Simulation summary

We ran DFT (PBEsol) on zinc-blende CdS (remark: without LO-TO splitting) and found that its highest-frequency Γ mode without LO–TO splitting is 235 cm^-1. Experiment gives CdS (F-43m) a highest zone-centre phonon of 246 cm⁻¹ (film, 4.1 nm, 100 K, in situ resonant Raman). When rhombohedral Al4C3 (biaxially strained by +1.5% in the (0001) plane) is calculated with DFT (PBEsol) (remark: without LO-TO splitting), the highest-frequency Γ mode without LO–TO splitting is 860 cm^-1. In the lab, Al4C3 (R-3m) shows a highest zone-centre phonon of 864 cm⁻¹ (the highest of six Raman-active modes, at room temperature, by Raman spectroscopy, on a powder). When B2 RhAl (Pm-3m) is calculated with MACE-MPA-0 (machine-learned potential) (remark: without LO-TO splitting), the highest-frequency Γ mode without LO–TO splitting is 262 cm^-1. When Ta5CrN6 (P-31m) is calculated with SevenNet-l3i5 (machine-learned potential) (remark: without LO-TO splitting), the highest-frequency Γ mode without LO–TO splitting is 600 cm^-1. When AsSbCl3I3 (#143) is calculated with MACE-MPA-0+D3(BJ) (machine-learned potential) (remark: without LO-TO splitting), the highest-frequency Γ mode without LO–TO splitting is 293 cm^-1. When Co4GeP (#187) is calculated with SevenNet-0 (machine-learned potential) (remark: without LO-TO splitting), the highest-frequency Γ mode without LO–TO splitting is 295 cm^-1. When Nb6AlSiC4 (P-6m2) is calculated with DFT (PBEsol) (remark: without LO-TO splitting), the highest-frequency Γ mode without LO–TO splitting is 674 cm^-1. We ran DFT (PBEsol) on wurtzite AlAs (#186) (+1.5% [0001]/[11-20] shear strain) (remark: without LO-TO splitting) and found that its highest-frequency Γ mode without LO–TO splitting is 357 cm^-1. Experiment gives unstrained AlAs (zinc blende, F-43m) a highest zone-centre phonon of 363 cm⁻¹ (Raman). We ran SevenNet-0 (machine-learned potential) on ZrSi2C3 (#186) (remark: without LO-TO splitting) and found that its highest-frequency Γ mode without LO–TO splitting is 851 cm^-1. We ran SevenNet-0 (machine-learned potential) on InGaN2 (P-4m2) (-2% biaxial strain in the (001) plane) (remark: without LO-TO splitting) and found that its highest-frequency Γ mode without LO–TO splitting is 607 cm^-1. We ran DFT (PBEsol) on LaYS3 (lanthanum yttrium sulfide) (#156) (+0.5% uniaxial strain parallel to [11-20]) (remark: without LO-TO splitting) and found that its highest-frequency Γ mode without LO–TO splitting is 288 cm^-1. When MnCu3 intermetallic (#221) is calculated with DFT (PBE) (remark: not the ground state; without LO-TO splitting), the highest-frequency Γ mode without LO–TO splitting is 234 cm^-1. When NbTa2Al6 intermetallic (#21) is calculated with MACE-MPA-0 (machine-learned potential) (remark: without LO-TO splitting), the highest-frequency Γ mode without LO–TO splitting is 337 cm^-1. When ordered Ta0.5Nb0.5N (#44) is calculated with DFT (PBEsol) (remark: without LO-TO splitting), the highest-frequency Γ mode without LO–TO splitting is 595 cm^-1. We ran PET-MAD-S 1.6 (machine-learned potential) on HfTa2NbN4 (hafnium tantalum niobium nitride) (#65) (remark: without LO-TO splitting) and found that its highest-frequency Γ mode without LO–TO splitting is 548 cm^-1. When CrZn2Te3 (chromium zinc telluride) (#44) is calculated with MACE-MPA-0 (machine-learned potential) (remark: without LO-TO splitting), the highest-frequency Γ mode without LO–TO splitting is 191 cm^-1. We ran MACE-MPA-0 (machine-learned potential) on RbCa4AsO3 (P-6m2) (remark: without LO-TO splitting) and found that its highest-frequency Γ mode without LO–TO splitting is 476 cm^-1. When Cs2ZrCl6 (Fm-3m) is calculated with DFT (PBE) (remark: without LO-TO splitting), the highest-frequency Γ mode without LO–TO splitting is 307 cm^-1. When RbN2 (rubidium nitride) (#139) (biaxially strained by -0.75% in the (100) plane) is calculated with DFT (r2SCAN) (remark: without LO-TO splitting), the highest-frequency Γ mode without LO–TO splitting is 2008 cm^-1. We ran PET-MAD-S 1.6 (machine-learned potential) on ZnS (P6422) (remark: without LO-TO splitting) and found that its highest-frequency Γ mode without LO–TO splitting is 337 cm^-1. Experiment gives ZnS (F-43m) a highest zone-centre phonon of 277.5 cm⁻¹ (16 K, Raman scattering). When Au3Pd5Sn8 intermetallic (#6) is calculated with MACE-MPA-0 (machine-learned potential) (remark: without LO-TO splitting), the highest-frequency Γ mode without LO–TO splitting is 193 cm^-1. We ran PET-MAD-S 1.6 (machine-learned potential) on NaScBi2Sb2 (sodium scandium bismuth antimonide) (#38) (remark: without LO-TO splitting) and found that its highest-frequency Γ mode without LO–TO splitting is 165 cm^-1. When Ba3ZrHf2O9 (barium zirconium hafnium oxide) (#164) is calculated with DFT (PBEsol) (remark: without LO-TO splitting), the highest-frequency Γ mode without LO–TO splitting is 789 cm^-1. We ran DFT-LDA on Ga3AsSb2 (Imm2) (remark: without LO-TO splitting) and found that its highest-frequency Γ mode without LO–TO splitting is 261 cm^-1.